DFT results

tetragonal Au2 Cu1 P1 (P4/mmm) / PET-MAD-S 1.6 (machine-learned potential) / elastic stiffness constant C44: 23.73 GPa / ν (Hill average): 0.417
trigonal Fe2 Mn3 Ni1 (P3m1) / PET-OMat-S (machine-learned potential) / elastic stiffness constant C44: 74.67 GPa / ν (Hill average): 0.164 / v_L (polycrystal): 4.912 km/s / polycrystalline transverse sound velocity: 3.115 km/s / Debye characteristic temperature from elastic data: 459.6 K
tetragonal Al1 As1 In1 Sb1 (P4/mmm), on the lattice of InGaAsSb / PET-MAD-S 1.6 (machine-learned potential) / elastic stiffness constant C44: 16.33 GPa / ν (Hill average): 0.301 / v_L (polycrystal): 4.042 km/s / polycrystalline transverse sound velocity: 2.155 km/s / Debye characteristic temperature from elastic data: 249.9 K
tetragonal Be2 Hg2 Mg1 S5 (I4̄m2) / PET-OMat-S (machine-learned potential) / elastic stiffness constant C44: 28.38 GPa / ν (Hill average): 0.323 / v_L (polycrystal): 4.502 km/s / polycrystalline transverse sound velocity: 2.300 km/s / Debye characteristic temperature from elastic data: 280.0 K
B2 CoAl (Pm3̄m) / r2SCAN meta-GGA / elastic stiffness constant C44: 163.0 GPa / ν (Hill average): 0.228 / v_L (polycrystal): 7.696 km/s / polycrystalline transverse sound velocity: 4.571 km/s / Debye characteristic temperature from elastic data: 672.4 K [measured: Debye temperature 630 K (calorimetric, adiabatic low-temperature calorimetry)]
tetragonal Co1 Cu3 Mg4 (P4/mmm) / SevenNet-0 (machine-learned potential) / elastic stiffness constant C44: 45.47 GPa / ν (Hill average): 0.338 / v_L (polycrystal): 4.855 km/s / polycrystalline transverse sound velocity: 2.401 km/s / Debye characteristic temperature from elastic data: 324.3 K
RbGaHf2O6 (P4/mmm) / MACE-MPA-0 (machine-learned potential) / elastic stiffness constant C44: 51.86 GPa / ν (Hill average): 0.270 / v_L (polycrystal): 5.933 km/s / polycrystalline transverse sound velocity: 3.331 km/s / Debye characteristic temperature from elastic data: 449.1 K
tetragonal Au1 Rh8 (I4/mmm) / SevenNet-l3i5 (machine-learned potential) / elastic stiffness constant C44: 118.4 GPa / ν (Hill average): 0.350 / v_L (polycrystal): 5.232 km/s / polycrystalline transverse sound velocity: 2.513 km/s / Debye characteristic temperature from elastic data: 344.0 K
tetragonal Ga3 Ti4 V1 (I4/mmm) / r2SCAN meta-GGA / elastic stiffness constant C44: 98.67 GPa / ν (Hill average): 0.318 / v_L (polycrystal): 5.878 km/s / polycrystalline transverse sound velocity: 3.035 km/s / Debye characteristic temperature from elastic data: 407.3 K
tetragonal Al1 Co4 Ti3 (P4/mmm) / MACE-MPA-0 (machine-learned potential) / elastic stiffness constant C44: 88.23 GPa / ν (Hill average): 0.330 / v_L (polycrystal): 6.258 km/s / polycrystalline transverse sound velocity: 3.153 km/s / Debye characteristic temperature from elastic data: 450.4 K
Rh2Al2Si (P-3m1) / MACE-MPA-0 (machine-learned potential) / elastic stiffness constant C44: 94.49 GPa / ν (Hill average): 0.318 / v_L (polycrystal): 6.586 km/s / polycrystalline transverse sound velocity: 3.405 km/s / Debye characteristic temperature from elastic data: 459.0 K
ZrPdHg2 (P4/mmm) / PET-OMat-S (machine-learned potential) / elastic stiffness constant C44: 38.37 GPa / ν (Hill average): 0.418
hexagonal Co6 Fe1 Ge1 (P6̄m2) / r2SCAN meta-GGA / elastic stiffness constant C44: 52.19 GPa / maximum spin magnetic moment on a single atom: 2.921 μ_B / orbital moment of the most magnetic element: 0.065 μ_B
MgPb4S4Se (R3m) / PET-OMAD-S (machine-learned potential) / elastic stiffness constant C44: 43.51 GPa / ν (Hill average): 0.286 / v_L (polycrystal): 3.590 km/s / polycrystalline transverse sound velocity: 1.965 km/s / Debye characteristic temperature from elastic data: 224.4 K
hexagonal As1 Ba1 K1 (P6̄2m), on the lattice of KBaSb / DFT (PBEsol) / elastic stiffness constant C44: 6.60 GPa
Zn2Hg3Te5 (I-4m2), on the lattice of Cd2Hg3Te5 / PET-OMat-S+D3(BJ) (machine-learned potential) / elastic stiffness constant C44: 22.28 GPa / ν (Hill average): 0.252 / v_L (polycrystal): 2.704 km/s / polycrystalline transverse sound velocity: 1.557 km/s / Debye characteristic temperature from elastic data: 157.4 K
Sc4ZnAuAg6 (I4mm) / PET-OMat-S (machine-learned potential) / elastic stiffness constant C44: 46.19 GPa / ν (Hill average): 0.323 / v_L (polycrystal): 4.114 km/s / polycrystalline transverse sound velocity: 2.104 km/s / Debye characteristic temperature from elastic data: 264.1 K
InGa5P2Bi4 (P3m1) / MACE-MPA-0 (machine-learned potential) / elastic stiffness constant C44: 12.15 GPa / ν (Hill average): 0.367 / v_L (polycrystal): 3.133 km/s / polycrystalline transverse sound velocity: 1.434 km/s / Debye characteristic temperature from elastic data: 155.5 K
cubic Au3 Co1 (Pm3̄m) / DFT (PBEsol) (remark: not the ground state) / elastic stiffness constant C44: 22.64 GPa / maximum spin magnetic moment on a single atom: 1.754 μ_B / ν (Hill average): 0.467
trigonal Ag2 Au7 (P3̄1m) / EAM (force field) / elastic stiffness constant C44: 26.50 GPa / ν (Hill average): 0.406 / v_L (polycrystal): 3.336 km/s / polycrystalline transverse sound velocity: 1.327 km/s / Debye characteristic temperature from elastic data: 174.5 K
trigonal Fe7 Ni2 (P3̄1m) / r2SCAN meta-GGA / elastic stiffness constant C44: 19.65 GPa / maximum spin magnetic moment on a single atom: 2.960 μ_B
tetragonal Cr4 Ta3 (I4/mmm) / MACE-MPA-0 (machine-learned potential) / elastic stiffness constant C44: 61.70 GPa / ν (Hill average): 0.336 / v_L (polycrystal): 5.348 km/s / polycrystalline transverse sound velocity: 2.660 km/s / Debye characteristic temperature from elastic data: 363.9 K
La2Zn2SiGe (P-6m2) / PET-OMat-S (machine-learned potential) / elastic stiffness constant C44: 57.95 GPa / ν (Hill average): 0.208 / v_L (polycrystal): 4.820 km/s / polycrystalline transverse sound velocity: 2.925 km/s / Debye characteristic temperature from elastic data: 338.5 K
tetragonal Al5 Fe4 Ir1 (P4/mmm) / PET-OMat-S (machine-learned potential) / elastic stiffness constant C44: 128.1 GPa / ν (Hill average): 0.274 / v_L (polycrystal): 6.380 km/s / polycrystalline transverse sound velocity: 3.562 km/s / Debye characteristic temperature from elastic data: 512.1 K
rhombohedral C3 Si4 Sn3 (R3m) / PET-OMat-S (machine-learned potential) / elastic stiffness constant C44: 45.31 GPa / ν (Hill average): 0.270 / v_L (polycrystal): 5.614 km/s / polycrystalline transverse sound velocity: 3.150 km/s / Debye characteristic temperature from elastic data: 397.6 K
tetragonal Ru1 Ta7 (I4/mmm) / PET-OMat-S (machine-learned potential) / elastic stiffness constant C44: 57.21 GPa / ν (Hill average): 0.368 / v_L (polycrystal): 4.176 km/s / polycrystalline transverse sound velocity: 1.907 km/s / Debye characteristic temperature from elastic data: 246.0 K
trigonal Al1 As6 B1 Ga4 (P3m1) / GFN1-xTB (tight binding) / elastic stiffness constant C44: 27.78 GPa / ν (Hill average): 0.300 / hardness (Vickers, empirical estimate): 4.711 GPa / v_L (polycrystal): 4.739 km/s / polycrystalline transverse sound velocity: 2.531 km/s / Debye characteristic temperature from elastic data: 301.4 K
IrCu3Al6 (P3m1) / PET-OMat-S (machine-learned potential) / elastic stiffness constant C44: 57.03 GPa / ν (Hill average): 0.269 / v_L (polycrystal): 5.759 km/s / polycrystalline transverse sound velocity: 3.236 km/s / Debye characteristic temperature from elastic data: 432.5 K
trigonal Cl6 Ir1 Li1 Rb1 (P312) / MACE-MPA-0 (machine-learned potential) / elastic stiffness constant C44: 6.98 GPa / ν (Hill average): 0.305 / v_L (polycrystal): 2.579 km/s / polycrystalline transverse sound velocity: 1.365 km/s / Debye characteristic temperature from elastic data: 145.6 K
LiBa2CuSb2 (P-6m2) / PET-OMat-S (machine-learned potential) / elastic stiffness constant C44: 25.19 GPa / ν (Hill average): 0.222 / v_L (polycrystal): 3.645 km/s / polycrystalline transverse sound velocity: 2.179 km/s / Debye characteristic temperature from elastic data: 229.1 K
Li2ThBi2 (P-3m1) / PET-OMat-S (machine-learned potential) / elastic stiffness constant C44: 18.29 GPa / ν (Hill average): 0.232 / v_L (polycrystal): 2.910 km/s / polycrystalline transverse sound velocity: 1.719 km/s / Debye characteristic temperature from elastic data: 185.1 K
tetragonal Ag1 Fe2 Ni4 Pt1 (P4/mmm) / EAM (force field) / elastic stiffness constant C44: 68.89 GPa / ν (Hill average): 0.342 / v_L (polycrystal): 4.211 km/s / polycrystalline transverse sound velocity: 2.063 km/s / Debye characteristic temperature from elastic data: 298.5 K